First-principles data

Measurements on Ni2As2O7 (P1) at ambient pressure find a volume of 11.44 Å³/atom (295 K, diffraction). PET-OMat-S (machine-learned potential) predicts that nickel pyroarsenate (space group C2/m, No. 12) (under 15 GPa) has a volume of 11 Å³/atom. r2SCAN+rVV10 predicts that NiAg2Si (space group I4/mmm) has a volume of 14 Å³/atom. rMS-RPBEl gives ordered Ta0.5Nb0.5Mo (space group P4/mmm, No. 123) a volume of 17 Å³/atom. r2SCAN predicts that B2 rhodium aluminide has a volume of 13 Å³/atom. In the lab, unstrained KAuO2 (Pmmm) shows a volume of 15.75 Å³/atom (diffraction). PBEsol gives KAuO2 (space group Cmcm) (-0.75% biaxial strain in the (001) plane) a volume of 19 Å³/atom. HSE06 gives Hf8CN (space group Fm-3m, No. 225) a volume of 19 Å³/atom. PBEsol gives AlGa2B3N2P4 (space group Cm, No. 8) a volume of 13 Å³/atom. PBEsol gives K2BaMnBr6 (space group P-3m1) a volume of 38 Å³/atom. HSE06 predicts that germanium diphosphide (space group Pa-3, No. 205) (under 16 GPa) has a volume of 15 Å³/atom. SCAN gives Al5P3O3 (space group Pmm2) a volume of 18 Å³/atom. PET-OMAD-S (machine-learned potential) predicts that SbTe2Se3 (space group Pm, No. 6) has a volume of 26 Å³/atom. Experiment gives unstrained CdTe (F-43m) a volume of 34.01 Å³/atom (diffraction). PET-OMAD-S+D3(BJ) (machine-learned potential) predicts that zinc-blende CdTe (space group F-43m) (-1% biaxial strain in the (110) plane) has a volume of 33 Å³/atom. MS-B86bl gives Ca2SiSe5 (space group Cm, No. 8) a volume of 28 Å³/atom. HSEsol predicts that ordered Mg0.5Cd0.5PtIn (space group P-4m2, No. 115) (-1% (001) biaxial strain) has a volume of 21 Å³/atom. PBEsol gives BiAu2K3CsSb (space group Pm, No. 6) a volume of 36 Å³/atom. LDA gives AlY4Mg3 (space group P4/mmm, No. 123) a volume of 25 Å³/atom. HSE12+SOC gives AuNiIrBa (space group R3m, No. 160) a volume of 23 Å³/atom. r2SCAN predicts that SnCdPAs (space group I212121, No. 24) (+2% (100) biaxial strain) has a volume of 27 Å³/atom. LDA gives Sr5CaAg4Hg2 (space group C2/m) a volume of 26 Å³/atom. Measurements on Sn4Au (Aea2) find a volume of 24.84 Å³/atom (diffraction). HSE06 predicts that η-Sn4Au (space group Ccce, No. 68) has a volume of 25 Å³/atom. MACE-MPA-0 (machine-learned potential) predicts that K2TiRuO6 (space group Amm2) has a volume of 15 Å³/atom. Experiment gives Cu4Pd (P42/m) a volume of 12.44 Å³/atom (diffraction). PBEsol gives Cu4Pd (space group I4/m, No. 87) a volume of 12 Å³/atom. PBEsol gives ordered Sc0.5In0.25Al0.25N (space group P4mm, No. 99) a volume of 11 Å³/atom. HSE06 predicts that SnHgAg2S2Se2 (space group Fmm2, No. 42) (+1.2% (001) biaxial strain) has a volume of 27 Å³/atom.